DFT results

At the GGA-PBEsol level, Al4PAsSb2 (space group #38) (at 1 GPa) shows a Debye temperature derived from elastic moduli of 341.7 K.
At the GGA-PBEsol level, GaHf2C (space group #160) shows a Debye temperature derived from elastic moduli of 392.8 K.
At the GGA-PBEsol level, PbCu2Te3 (space group #44) shows a Debye temperature derived from elastic moduli of 152.0 K.
At the GGA-PBEsol level, PbLa2CaO6 (space group #148) shows a Debye temperature derived from elastic moduli of 349.2 K.
At the GGA-PBEsol level, CdLiAgSiSe4 (space group #82) shows a Debye temperature derived from elastic moduli of 204.0 K.
According to GGA-PBEsol, AmAs (space group #166) (remark: not the ground state) has a Debye temperature derived from elastic moduli of 223.4 K.
When NbO2 (I41/a) is measured, the Debye temperature is 597 K (from elastic constants, from low-temperature ultrasonic elastic constants). At the PET-OMat-S (machine-learned potential) level, NbO2 (space group #225) shows a Debye temperature derived from elastic moduli of 712.8 K.
According to r²SCAN, In2Se3S2 (space group #8) has a Debye temperature derived from elastic moduli of 213.1 K.